DFT results

Formula, Symmetry, Functional, V/N [Å³ per atom], experimental value
TaSi2P4, R3m, r2SCAN, 19.8, -
K4Ge2SiTe6, P21, r2SCAN, 35.5, -
CsSbF6, R-3, r2SCAN, 18.1, volume = 18.62 Å³/atom (diffraction)
ordered Mg0.25Zn0.75O, Pm-3m, r2SCAN, 9.6, -